Calculated properties

With r²SCAN, we obtain for Cd3Hg2S4Se (R3m) (remark: without LO-TO splitting) a highest optical phonon frequency at Γ of 290 1/cm.
With MS-PBEl, we obtain for SnAu2Sb (R-3m) an E_form of -0.15 eV atom⁻¹.
With rev-vdW-DF2, we obtain for Ca3Cd2Al (P4/mmm) (on the lattice of Ca3Mg2Al) a density of states within about 0.2 eV of the Fermi energy of 0.606 states/eV per atom.
With GGA-PBEsol, we obtain for Ru6WNbSi4 (I4/mmm) (+1% [001] uniaxial strain) a density of states within about 0.4 eV of the Fermi energy of 0.524 states/eV per atom, a strain energy of 1.397 meV atom⁻¹ and a σ_uniaxial (tensile > 0) of 2.955 GPa.
Calculations on CuAgFrPo2 (I-4m2) with PET-MAD-S 1.6 (machine-learned potential) (remark: doubtful: it relaxed to a cell whose proportions differ from the given one's by over 8%) yield an elastic tensor component C44 of 17.80 GPa, a Poisson's ratio (Voigt–Reuss–Hill average) of 0.273, an isotropic aggregate V_P of 2.403 km/s, a shear sound speed (polycrystalline) of 1.343 km/s and a Debye temperature derived from elastic moduli of 138.8 K.
Calculations on Li2Ga2S3Se (C2) (+2.25% shear strain between [001] and [010]) with optB88-vdW yield a strain energy of 0.796 meV atom⁻¹ and a σ_shear of 0.538 GPa.
Calculations on YPtSb (F-43m) (-2.25% uniaxial strain along [111], other dimensions held) with HSE yield a theoretical band-gap energy of 0.79 eV. In experiments on unstrained YPtSb (F-43m), the band gap is 0.16 eV (high-temperature resistivity).
With r²SCAN, we obtain for TiPdIn (Cmcm) (remark: doubtful: two programs disagree under PBEsol) a density of states within about 0.2 eV of the Fermi energy of 0.499 states/eV per atom and a largest local spin magnetic moment μ_spin of 0.593 Bohr magnetons.
With HLE16, we obtain for FrRbAg2Te2 (P-3m1) (at 4.5 GPa) a theoretical band-gap energy of 1.88 eV.
Calculations on Rh3Zr2Y (P4/mmm) with GGA-PBEsol yield a lowest q = 0 optical phonon frequency ν_opt (minus sign if imaginary) of 60.76 1/cm, a phonon-limited basal-plane resistivity at 300 K of 28.18 μΩ-cm, a c-axis resistivity due to electron-phonon scattering at 300 K of 29.41 μΩ-cm, an electron-phonon coupling parameter of 0.719 and a mean free path l_e of conduction electrons at 300 K of 3.920 nm.
Calculations on Al3In4P6As (Cm) with PET-MAD-S 1.6 (machine-learned potential) yield a bulk modulus B_0 of 69 GPa.
With GGA-PBEsol, we obtain for CuCsF5 (Immm) (remark: doubtful) an average nearest-neighbour interatomic distance of 1.994 angstrom and a mean Cu-site bond distance (CN = 6) of 1.834 angstrom.